| Formula | Space group | System | Functional | Remark | Result | experiment |
|---|---|---|---|---|---|---|
| MgSn5O6 | Cm | - | r²SCAN+D3(BJ) | - | mean atomic volume 17 Å³ per atom | - |
| cubic WO3 | - | biaxially strained by +1.5% in the (110) plane | rVV10 | without LO-TO splitting | top zone-centre optical mode 578 cm^-1 | - |
| GaAl2N3 | P3m1, trigonal | biaxially strained by +0.75% in the (10-10) plane | PBE | doubtful | hole effective mass (harmonic mean over directions) 0.553 m_e | - |
| Hf3Al3C5 | P63/mmc, hexagonal | biaxially strained by -1% in the (0001) plane | r2SCAN | - | density of electronic states g(E) within roughly 0.4 eV on either side of the Fermi level 0.075 states/eV per atom; ΔE vs. the undeformed cell 4.021 meV atom⁻¹; direction-averaged in-plane stress σip (positive for tension) -5.533 GPa | - |
| Cu3CSe | Pmmm, orthorhombic | +1% [100] uniaxial strain | SevenNet-l3i5 (machine-learned potential) | - | mean atomic volume 14 Å³ per atom | - |
| InGa3S4 | P3m1 | - | PBE0@PBE | - | calculated bandgap energy 2.8 eV | - |
| HfReS2Se2 | P3m1, trigonal | - | PBEsol | - | Fermi-level density of states 0.589 states/eV per atom | - |
| anatase-type ZrO2 | I41/amd | - | HSE06@PBE | - | calculated bandgap energy 5.9 eV | ZrO2 (P21/c): band gap = 5.5 eV |
| CoAsO3 | R3c | +1% biaxial strain in the (0001) plane | PBEsol | - | ΔE vs. the undeformed cell 1.888 meV atom⁻¹; direction-averaged in-plane stress σip (positive for tension) 3.018 GPa; density of electronic states g(E) within roughly 0.2 eV on either side of the Fermi level 0.254 states/eV per atom | - |
| BaCaZr2O6 | P4/mmm, tetragonal | - | PET-OMat-S+D3(BJ) (machine-learned potential) | - | bulk modulus 157 GPa | - |
| Sb2TaReO8 | I-4 | - | r2SCAN | doubtful: it includes the strain energy of another functional's geometry | heat of formation -1.7 eV per atom | - |
| BaCaHf2O6 | Pm, monoclinic | +0.75% [010] uniaxial strain | PET-MAD-S 1.6 (machine-learned potential) | - | mean atomic volume 14 Å³ per atom | - |
| Hf2MoN3 | I4/mmm | - | MACE-MPA-0 (machine-learned potential) | - | bulk modulus 309 GPa | - |
| SiH | P-3m1, trigonal | - | r²SCAN+D3(BJ) | - | calculated smallest valence-to-conduction band gap at the same k-point 2.419 eV | - |
| SnSiC2 | P3m1 | - | PBE | - | a-axis length 3.350 Å; c 16.53 Å; crystallographic density Dx 5.296 g/cm³; average distance from each atom to its closest neighbor 1.992 Å | - |
| Ga2PAs | P3m1, trigonal | P3m1 chemical order, 17% hetero-pairs | LDA | - | mean atomic volume 21 Å³ per atom | - |